Calculated properties

Crystal & Space group & Case & measured & Method & Remark & Result \\
\hline
ScGdSb & #129 & (001) slab, slab thickness = 8.2 Å & - & PBEsol & - & magnetic moment 2.20 Bohr magnetons per atom \\
Sn4CuAuNi2 & #164 & (10-10) slab, slab thickness = 10.5 Å & - & AM05 & doubtful: it includes the strain energy of another functional's geometry & specific surface energy 1.18 J/m2 \\
Ga2Al & P4/mmm & neutral Al interstitial, 54-atom cell & - & PBEsol+D3(BJ) & - & D(E) averaged from about 0.4 eV below to about 0.4 eV above E_F 0.383 states/eV per atom \\
Ti2Hf5C7 & #2 & Zr_Hf defect (site 3 of 3), 1 of 10 replaced & - & r2SCAN & - & substitutional energy 0.19 eV \\
NiAuSnSb & - & (11-20) film, about 10 Å thick (on the ordered crystal's own axes), with Ge for the outermost Sn & - & r2SCAN & - & workfunction 4.74 eV \\
RuAsO4 & I41md & S substituting for O (next to 2 As and 1 Ru), 1 in 16 & - & MACE-MPA-0 (machine-learned potential) & - & substitutional energy 2.79 eV \\
Sr3AsSb & #59 & - & - & mBEEF & doubtful: it includes the strain energy of another functional's geometry & E_f -1.20 eV/atom \\
PbSbO2I & #63 & (100) slab, slab thickness = 5.7 Å & bulk PbSbO2I (alloy, I4/mmm): band gap = 2.48 eV (UV/Vis diffuse reflectance) & HISS & - & computed direct gap E_g,dir 2.699 eV \\